When TaNdSbO (P4/nmm, No. 129) is calculated with PBEsol, the magnetization M is 0.7 μB per atom.
When CuAgBa2P2 (P-6m2, No. 187) is calculated with r2SCAN+rVV10, the ΔHf is -0.9 eV atom⁻¹.
We ran MACE-MPA-0 (machine-learned potential) on ZnLiPO4 (I-4, No. 82) and found that its average volume per atom is 12 Å3/atom. Experimentally, ZnLiPO4 (Cc) has a volume of 12.02 Å³/atom (diffraction).
We ran MACE-MPA-0 (machine-learned potential) on Sc6N3SO2 (C2/m, No. 12) and found that its ΔHf is -2.3 eV atom⁻¹.